Calculated properties

We ran rev-vdW-DF2//r2SCAN+rVV10 on the reaction MoCl5 → MoCl4* + Cl* at a full inhibitor layer of butylphosphonic acid (bound by BuPO3H2 + OH* → PC4H10O3* + H2O; 3.4 per nm²), less one molecule per cell, on amorphous TiO₂ with 4.1 OH/nm² (1.46 nm² supercell) (remark: not checked against measurements; one patch of a glass that a learned potential made; the reference layer relaxed to a lower form) and found that its energy of the adsorbed products relative to the separated reactants is -0.56 eV.
When a C atom (in C5H8O2; bonded to H and 2 C) of reacted acetylacetone (enol) (turned into C6H11O2 (with CH3 from the slab, on Si)) on CH₃-functionalized α-cristobalite SiO₂(101) with 4.9 Si–CH₃ sites/nm² (adsorbate coverage of 0.61 per nm²) is calculated with r2SCAN ΔSCF on r2SCAN+rVV10 geometries (remark: its lab check passed, but had no case like this; other products may be lower), the C 1s BE (vs. E_vac of the adsorbate-free surface, one-point calibration to experiment) is 288.72 eV.
We ran HSE06-D3(BJ)//r2SCAN+rVV10 on the reaction Si2H6(g) → SiH3* + SiH3* (dissociative adsorption) at the two atoms of one dimer (bare Si and bare Si) on Si(001)-(2×1):H with one As atom immediately below the reaction site, which is itself not part of the H coverage (2.36 nm² surface cell) (remark: r2SCAN+rVV10 missed its lab check on barriers; a lower path may exist) and found that its activation barrier from the adsorbed state is 1.47 eV, its apparent activation energy (TS relative to the separated reactants) is 0.83 eV, its backward reaction barrier is 2.69 eV and its energetic span δE, max(Ej − Ei) with state j after state i is 1.47 eV.
We ran r²SCAN on oxygen vacancy in low-density amorphous InGaZnO₄ (4.75 g/cm³) (structure 2, 168 atoms per cell) (remark: a learned potential made the glass; not checked against measurements) and found that its mean energy over all O sites relative to the most stable form found, charge +2, each only locally relaxed is 1.91 eV and its spread (standard deviation) of the site energies over all O sites in charge state +2, each locally relaxed is 0.74 eV.
We ran r2SCAN-D4/SMD//B3LYP-D4 on hydrolytic scission by liquid water of the silicon–nitrogen bond in SiH₃-NHSiH₃ (a cluster representing hydrogen-rich nitride or polysilazane) (microsolvated by 3 additional waters, in pure water, associative channel, not the lowest located) (remark: this method missed its lab check; ωB97M-V's Si-N barriers are far below those from measured etch rates) and found that its maximum Gibbs energy rise from the reactants or any minimum to a later transition state at 25 °C is 93.8 kJ/mol.
We ran HSE06-D3//r2SCAN+rVV10 on N₂ adsorbed on amorphous Al₂O₃ with 7.2 F per nm² (molecularly adsorbed at 0.90 per nm²) (remark: not checked against measurements; one small patch, and a learned potential made the glass; the surface is metastable, as it has a lower form) and found that its adsorption energy (negative if bound) is -0.37 eV.
We ran LDA on B1-phase GaN with Zn occupying 4.17% and Ti occupying 4.17% of cation sites (stress-free, Ga₄₄Zn₂Ti₂N₄₈ SQS supercell, one configuration) (remark: not checked against measurements) and found that its unit-cell edge length a is 4.189 Å.
When the P21/c monoclinic phase of ZrO₂ with Fe dopants at 6.25% of cation sites and charge-neutralizing O vacancies at 1.56% of sites (stress-free, Zr₃₀Fe₂O₆₃ SQS supercell, one configuration) is calculated with r²SCAN (remark: not checked against measurements), the energy relative to the polar o-phase (Pca2_1) is -52.9 meV per formula unit.
We ran LAK on MgAl₂ in I4₁/amd (remark: not checked against measurements) and found that its spin-summed Fermi surface area is 39.4 Å⁻², its vF (Fermi-surface average) is 12.3 ×10⁵ m/s and its N(EF) is 0.378 states/(eV atom).
When the Zr(SH)₂⁻ + SH channel of dissociative attachment to Zr(SH)₃ in the gas phase is calculated with ωB97M-V//ωB97X-D3(BJ) (remark: not checked against measurements), the thermochemical threshold at 0 K is 2.49 eV.
We ran r2SCAN on r2SCAN+rVV10 geometries on a surface Ru atom (bonded to 9 Ru, and to Cl of the adsorbate; 1.2 Å below the adsorbate-free surface's top heavy atom; one of 3 alike) beside reacted WOCl4 (split into Cl3OW (on O and Ru) and Cl (on Ru)) on O-precovered Ru(0001) (0.25 ML, hcp sites, 2×2) (adsorbate coverage of 0.99 per nm²) (remark: other products may be lower) and found that its Bader effective charge of ruthenium in the ground state is 0.12 e and its Bader charge on core-ionised Ru, counting the hole's positive charge is -0.18 e.
When an In atom (bonded to 5 O; 3.75 Å from the defect) at an O vacancy holding one H (charge +1; as H on metal; the missing O was bonded to 4 Zn; nearest metals Zn at 2.1 Å, Zn at 2.3 Å, Zn at 2.4 Å, Zn at 2.6 Å and Zn at 3.3 Å) in a-In–Ga–Zn–O with cation ratio In:Ga:Zn = 1:1:4 is calculated with LAK on r2SCAN geometries (remark: such values missed their lab check, which had only other elements; a learned potential made the glass; includes a lasting rearrangement of the glass), the QCC C_Q for In-115 is -211 MHz.
When an isolated pair of neutral As and Rh atoms (lowest electronic state found, spin-unrestricted) is calculated with scalar-relativistic Hartree-Fock (remark: unlike r2SCAN's), the number of spin-up minus spin-down electrons with the atoms 1 Å apart is 4, the number of spin-up minus spin-down electrons with the atoms 1.3 Å apart is 2, the number of spin-up minus spin-down electrons with the atoms 1.4 Å apart is 2, the number of spin-up minus spin-down electrons with the atoms 1.5 Å apart is 2, the number of spin-up minus spin-down electrons with the atoms 1.6 Å apart is 2 and the number of spin-up minus spin-down electrons with the atoms 1.8 Å apart is 4.
When gaseous TiMe2⁻ (doublet, anion of: dimethyltitanium) is calculated with B2GP-PLYP-D3(BJ)//ωB97X-D3(BJ), the electronic energy difference E(quartet) − E(doublet) is 0.17 eV.
When the unimolecular decomposition of SiH₂(CF₃)(g) to SiH(CF₃)(g) and H(g) is calculated with B2GP-PLYP-D3(BJ)//ωB97X-D3(BJ) (remark: not checked against measurements), the energy required to break the bond at T = 0 K is 2.84 eV.
We ran ωB97X-D3(BJ) on the product complex of the gas-phase ligand exchange MoO2F2 + AlI3 → MoO2FI + AlFI2 (singlet) and found that its separation of the aluminum and fluorine atoms between which the reaction forms a bond is 1.73 Å and its Mayer bond order (MBO) of the Al–F bond created during the reaction is 0.77.
We ran optB88-vdW//rev-vdW-DF2 on the dissociation of adsorbed H₂ into 2 adsorbed H atoms on Ir(111) at an EtCp coverage of 2.5 nm⁻² (surface cell area 1.61 nm²) (remark: the same calculation in rev-vdW-DF2 missed its lab check on clean surfaces' barriers; it may split as it lands; the saddle is mainly another motion than the bond's breaking) and found that its barrier height from the adsorbed reactant to the transition state is 0.46 eV.
We ran HSE06 ΔSCF on r2SCAN+rVV10 geometries on a C atom (in C2H3O; bonded to 3 H and C) of reacted acetic acid (split into C2H3O (on N and Si) and OH (on Si)) on clean (0001) surface of β-Si₃N₄ (adsorbate coverage of 0.67 per nm²) (remark: not checked against measurements; the surface is metastable, as it has a lower form; other products may be lower) and found that its ΔBE(C 1s) vs. C bonded to 3 H and C in AcOH(g) is -0.32 eV.
We ran RPBE//r2SCAN+rVV10 on the reaction Hf(C2H5)* + 3 F* → Hf vacancy + HfF3(C2H5)(g) at a top Hf atom (originally bonded to 5 F and 1 O) on amorphous HfO₂ surface with an F coverage of 6.7 nm⁻² (1.19 nm² surface cell) (remark: not checked against measurements; one patch of a glass that a learned potential made; the surface is metastable, as it has a lower form) and found that its energy cost of releasing the etch product from the surface into the gas phase is 1.36 eV.
We ran scalar-relativistic Hartree-Fock on a pair of neutral Co and Bi atoms in vacuum (lowest-energy state found, zero impact parameter, as a function of c.m. collision energy) (remark: not checked against measurements; lacks spin-orbit coupling, which matters here) and found that its distance of closest approach at 3 eV is 2.098 Å, its distance of closest approach at 10 eV is 1.764 Å, its distance of closest approach at 30 eV is 1.470 Å, its distance of closest approach at 100 eV is 1.168 Å and its distance of closest approach at 300 eV is 0.910 Å.
When gaseous Ir(CO)(PMe3) (name: carbonyl(trimethylphosphine)iridium) is calculated with binary-encounter-Bethe (BEB) theory on Hartree-Fock orbitals with an ωB97M-V threshold (remark: not checked against measurements; Hartree-Fock's electronic state may differ from DFT's), the total EI cross section (50 eV) is 20.3 Å², the total EI cross section (70 eV) is 21.3 Å², the total EI cross section (100 eV) is 20.7 Å², the total EI cross section (200 eV) is 16.5 Å², the total EI cross section (500 eV) is 9.74 Å² and the total EI cross section (1000 eV) is 5.91 Å².
We ran harmonic transition-state theory on r2SCAN+rVV10//rev-vdW-DF2 on CH₂NH(ads) → CH₂(ads) + NH(ads) on RuAl(100) with Al termination (remark: the same calculation in rev-vdW-DF2 missed its lab check on barriers) and found that its log10 k_fwd (s⁻¹) at 200 °C is -1.4, its log10 k_fwd (s⁻¹) at 300 °C is 1.3, its log10 k_fwd (s⁻¹) at 400 °C is 3.2, its log10 of the reverse reaction rate per site in s⁻¹ at unit coverages and 300 °C is 2.1 and its log10 of the reaction probability per incident gas molecule at 300 °C is -1.9.
When the CC(C)O adsorbate on Mo(111) is calculated with rev-vdW-DF2 (remark: this method missed its lab check), the formation energy referenced to gas-phase CH₄, H₂O and H₂ is 3.17 eV.
When gaseous Mg(iPr)Cl (name: chloro(isopropyl)magnesium) is calculated with B2GP-PLYP-D3(BJ)//ωB97X-D3(BJ) (remark: not checked against measurements), the vertical ionisation energy (VIE) is 8.72 eV, the adiabatic ionization energy is 7.99 eV, the adiabatic electron affinity is 0.58 eV and the anion vertical electron detachment energy (VEDE) is 1.13 eV.
We ran r2SCAN-D4//ωB97X-D3(BJ) on the gas-phase reaction Si(CH3)3(OCH3) + Si(OCH3)(OSiH3)3 → Si(CH3)3(OSi(OSiH3)3) + CH3OCH3 (second reactant: a molecular model of a methoxy group; surface modeled: silica) (remark: not checked against measurements) and found that its reaction enthalpy ΔHr (298 K) is -43.2 kJ/mol.
We ran LC-ωPBE-D3(BJ)/SMD//B3LYP-D4 on the aqueous cleavage of the Si-B bond of Si(OH)3-BH3⁻ (a cluster model of boron-doped silicon) by HF (1 M etchant, +3 explicit H2O, direct reaction, no adduct formed) (remark: this method missed its lab check; the change with temperature is unreliable) and found that its log10 of the per-bond transition state theory rate in s⁻¹ at 80 °C in 1 M etchant is 0.3.
We ran HSE06 ΔSCF on r2SCAN+rVV10 geometries on a surface Al atom (bonded to 4 N, and to Al of the adsorbate; 1.0 Å below the adsorbate-free surface's top heavy atom) beside reacted AlMe2Cl (split into CH3AlCl (on Al and N) and CH3 (on Al)) on clean AlN(101̄0) slab (adsorbate coverage of 1.08 per nm²) (remark: its lab check passed, but had no case like this; other products may be lower) and found that its Al 2p3/2 core-level shift with respect to the substrate line is 0.18 eV.
We ran r²SCAN on an In atom (bonded to 5 O at 2.05 to 2.23 Å) in amorphous indium-zinc oxide (1:2 In:Zn) (non-defective cell, melt-quench realization 1) (remark: such values missed their lab check, which had only other elements; a learned potential made the glass) and found that its QCC C_Q for In-115 is 116 MHz and its electric-field-gradient (EFG) asymmetry η is 0.14.
When w-GaN with 16.7% Sc on the cation sublattice, ordered as complete columns parallel to c (Ga₄₀Sc₈N₄₈ periodic cell, no epitaxial constraint, relaxed lattice) is calculated with PBEsol (remark: not checked against measurements), the static relative permittivity εr normal to c at constant strain is 10.73 and the c-axis static dielectric constant, strain-clamped is 12.27.
When ThCr2Si2-type BaNi₂As₂ is calculated with r²SCAN, the lattice parameter along the a axis is 4.090 Å and the cell parameter along the c axis is 11.998 Å. In experiments on it, a = 4.112, c = 11.54 Å.
We ran CCSD(T)//ωB97X-D3(BJ) on the gas-phase dissociative electron attachment e⁻ + AsH(iPr) → As(iPr) + H⁻ (remark: not checked against measurements) and found that its thermochemical threshold at 0 K is 2.17 eV.
We ran r2SCAN with semicore states on an In atom (bonded to 5 O at 2.05 to 2.51 Å) in a-In–Ga–Zn–O with cation ratio In:Ga:Zn = 1:1:2 (non-defective cell, melt-quench realization 1) (remark: such values missed their lab check, which had only other elements; a learned potential made the glass) and found that its QCC C_Q for In-115 is -355 MHz.